DFT results

* Hf3AuN (Pm-3m): HSE average DOS within approximately ±0.4 eV of the Fermi level 0.390 states/eV per atom
* LaRhNP(100) surface (No. 129), 7.8 Å thick: HSE E_vac − E_F 3.01 eV
* V5Ni(010) surface (No. 65), 18.1 Å thick: r²SCAN E_vac − E_F 4.74 eV
* GaGe2Sb(110) surface (No. 122), 10.4 Å thick: LDA average DOS within approximately ±0.2 eV of the Fermi level 0.162 states/eV per atom
* BiSeI (Pnma), (010) surface, 4.2 Å film: r2SCAN+D3(BJ) (remark: doubtful: it includes the strain energy of another functional's geometry) surface energy σ 0.29 J/m2
* ordered Hf0.25Zr0.75Sb0.5As0.5 (No. 156): rev-vdW-DF2 average DOS within approximately ±0.4 eV of the Fermi level 0.324 states/eV per atom
* Ti3S (No. 63): HSE12 average DOS within approximately ±0.2 eV of the Fermi level 0.326 states/eV per atom
* filled skutterudite SrRu4Sb12, substitutional gallium on the antimony site (Ga_Sb), 1 in every 24 substituted: r²SCAN (remark: doubtful: a label or description may not fit the structure that was computed) mean dopant-site bond length (CN = 4) 2.746 Å
* Cd3SnS4 (P4/mmm), Sb substituting for S (next to 5 Cd and 1 Sn), 1 in 16: PET-OMAD-S (machine-learned potential) substitutional energy 1.64 eV
* VSe2H (No. 160): rVV10 electron effective mass m* 0.89 m_0
* ordered InP0.625As0.25Sb0.125 (No. 38), neutral interstitial hydrogen atom (H_i), 32-atom cell, μ_i = μ_i(pure element): GGA-PBEsol (remark: doubtful) energy of formation 0.97 eV
* LaYTaNbO8 (C2): SevenNet-0 (machine-learned potential) volume per atom 13.4 Å³/atom
* YTlSSe (No. 186), substitutional phosphorus on the selenium site (P_Se), 1 in every 8 substituted: r²SCAN substitutional energy 2.70 eV
* ordered W0.25Mo0.75S1.5Se0.5 (No. 44), neutral sulfur vacancy (V_S) (site 2 of 3), calculated in a cell of 24 atoms: LDA computed maximum bandgap in the neighbourhood of the Fermi energy 0.332 eV, computed highest occupied to lowest unoccupied eigenvalue gap 0.332 eV
* Co3Si2Ge2 (Cm): GGA-PBEsol volume per atom 12.9 Å³/atom
* TlHfS2F(010) surface (No. 11), 5.5 Å thick: HSE computed bandgap energy 1.98 eV
* MnNiSe2O8 (No. 164): DD-RSH-CAM (remark: not the ground state) computed maximum bandgap in the neighbourhood of the Fermi energy 5.696 eV, computed highest occupied to lowest unoccupied eigenvalue gap 5.696 eV, largest atomic spin magnetic moment 4.641 μ_B
* ilmenite-type MgGeO3 (No. 148), substitutional sulfur on the oxygen site (S_O), 16.7% S doping: HSE computed maximum bandgap in the neighbourhood of the Fermi energy 4.503 eV, computed highest occupied to lowest unoccupied eigenvalue gap 4.503 eV [observed: undoped MgGeO3 (Pbca): optical gap = 5.68 eV (polycrystal, 295 K, diffuse reflectance)]
* ordered In0.5Al0.5P0.75As0.25 (No. 35), neutral aluminum antisite on the indium site (Al_In), 32-atom cell, μ_i = μ_i(pure element): GGA-PBEsol energy of formation -0.66 eV
* Y3Pt2Zn9 (No. 12): HSE average DOS within approximately ±0.4 eV of the Fermi level 0.383 states/eV per atom
* MnFe4Co2Ni (No. 139): GGA-PBEsol average DOS within approximately ±0.4 eV of the Fermi level 1.088 states/eV per atom, degree of spin polarisation around E_F -20.21 %, largest atomic spin magnetic moment 2.622 μ_B
* Fe2P2O7(010) surface (No. 12), 12.0 Å thick: GGA-PBEsol largest atomic spin magnetic moment 3.351 μ_B
* Co5Ag3 (No. 44): GGA-PBEsol lowest q = 0 optical phonon frequency ν_opt (minus sign if imaginary) 48.83 cm⁻¹
* Fe2MnGeN (I4/mcm), (100) surface, 7.7 Å film: vdW-DF2 (remark: not the ground state) average DOS within approximately ±0.2 eV of the Fermi level 0.876 states/eV per atom, degree of spin polarisation around E_F -26.32 %, largest atomic spin magnetic moment 1.816 μ_B
* SnGeS3 (P21/c), sheet, 1 layer: r2SCAN+rVV10 nearest-neighbor distance averaged over all atoms 2.289 Å, thickness d from the bottommost to the topmost atom 7.280 Å, a-axis lattice constant 6.798 Å, b 10.50 Å
* Ag5In2Sn2 (P-1): PBEsol+D3+SOC average DOS within approximately ±0.2 eV of the Fermi level 0.273 states/eV per atom
* Ta2NiGe (P21/m): GGA-PBEsol bulk modulus 220 GPa
* Ti3Ni3Ge2Si (No. 189), neutral silicon antisite on the nickel site (Si_Ni), calculated in a cell of 27 atoms: GGA-PBEsol average DOS within approximately ±0.4 eV of the Fermi level 0.708 states/eV per atom
* RuCo2Ni2Al5 (Amm2): HSE average DOS within approximately ±0.2 eV of the Fermi level 0.214 states/eV per atom, degree of spin polarisation around E_F 10.95 %, largest atomic spin magnetic moment 1.193 μ_B
* La2GaTe (R-3m): HSE (remark: doubtful: it includes the strain energy of another functional's geometry) enthalpy of formation -1.19 eV per atom
* MnFe3CoNi (P4mm), (110) surface, 6.9 Å film: HSE (remark: doubtful) E_vac − E_F 4.47 eV
* CdZn2S3 (Imm2), (100) surface, 5.8 Å film: r2SCAN+D4 VBM depth below vacuum 6.16 eV